First-principles data

At the LDA level, HfCe₂O₆ (P-3m1) (uniaxially strained by -1% along [0001]) shows a theoretical E_g (direct) of 1.759 eV. At the HSE level, Ba5Bi4 (Cmce) (at 2 GPa) shows a theoretical E_g (direct) of 0.834 eV. According to HSE, CdMgCa₄P₂As₂ (Cm) (+0.5% isotropic strain within the (001) plane) has a theoretical E_g (direct) of 2.074 eV, a strain energy per atom of 0.359 meV per atom and a ⟨σ_∥⟩ (tension positive) of 0.532 GPa. At the GGA-PBEsol level, Zn₃CdSiO₆ (R3m) shows a theoretical E_g (direct) of 0.285 eV. At the HSE level, MgHgZnTe3 (Imm2) shows a theoretical E_g (direct) of 1.495 eV and a directionally averaged hole effective mass (harmonic mean) of 0.269 m_0. At the GW (G0W0@r2SCAN) level, Al₄Ge₄Te₃S (Pm) shows a theoretical E_g (direct) of 1.540 eV. According to HSE, Li2MgSiS4 (I-4) (-2% biaxial strain in the (001) plane) has a theoretical E_g (direct) of 4.780 eV, a strain energy per atom of 2.358 meV per atom and a ⟨σ_∥⟩ (tension positive) of -0.932 GPa. According to HSE06+D3(BJ), InSbSSe₂ (P3m1) (uniaxially strained by -1% along [11-20]) has a theoretical E_g (direct) of 0.924 eV, a directionally averaged hole effective mass (harmonic mean) of 0.506 m_0 and a median energy of optical excitations of 3.720 eV. At the r²SCAN level, KC₂N₂I (C2/m) (+2% strain along the [010] axis, no transverse cell relaxation) shows a theoretical E_g (direct) of 5.170 eV. According to HSE, PtSCl₂ (P-1) (+1.2% isotropic strain within the (100) plane) has a theoretical E_g (direct) of 2.884 eV. At the WC level, HfBi₂PbO₆ (R3) shows a theoretical E_g (direct) of 2.404 eV. According to HSE06+D3, C₄H₁₂Cl₂PtS₂ (P2₁/c) (external pressure of 1 GPa) has a theoretical E_g (direct) of 4.099 eV. At the TASK level, GeAsSe (Pnna) shows a theoretical E_g (direct) of 2.371 eV. At the GW (G0W0@PBE) level, PbMgSSe (P-6m2) (+0.8% isotropic strain within the (0001) plane) shows a theoretical E_g (direct) of 1.310 eV. At the HSE06+D3 level, C₂H₆O₆ (P2₁/c) (external pressure of 6 GPa) shows a theoretical E_g (direct) of 5.589 eV. According to r2SCAN50, YIn₂ScN₄ (Pmm2) (at the lattice parameters of ScGa₂YN₄) has a theoretical E_g (direct) of 6.014 eV. According to HSE06+D3, ZrTiS4 (P2/m) (+1.5% biaxial strain in the (100) plane) has a theoretical E_g (direct) of 1.453 eV, a strain energy per atom of 4.386 meV per atom and a ⟨σ_∥⟩ (tension positive) of 2.424 GPa. According to evGW@r2SCAN, WSe₂ (P-6m2) (external pressure of 8 GPa) has a theoretical E_g (direct) of 2.582 eV. Experiment gives WSe2 (P63/mmc) at ambient pressure a smallest direct gap of 1.69 eV (0 K, reflectance of the A exciton). At the PBE0 level, C3H5NS2 (P-1) (at 3 GPa) shows a theoretical E_g (direct) of 4.349 eV. At the HSE level, PbSbSe2I (C2/m) (at 4.5 GPa) shows a theoretical E_g (direct) of 1.492 eV. At the DD-r2SCANH level, Li₂Si₃O₇ (Pbcm) (uniaxially strained by -0.8% along [100]) shows a theoretical E_g (direct) of 9.900 eV. At the HSE level, Ti₃Sr₄O₁₀ (I4/mmm) shows a theoretical E_g (direct) of 3.668 eV. According to HSE, RhPbRbF₆ (F-43m) has a theoretical E_g (direct) of 4.049 eV. According to HSE, Sc3IrO6 (R-3) has a theoretical E_g (direct) of 3.866 eV.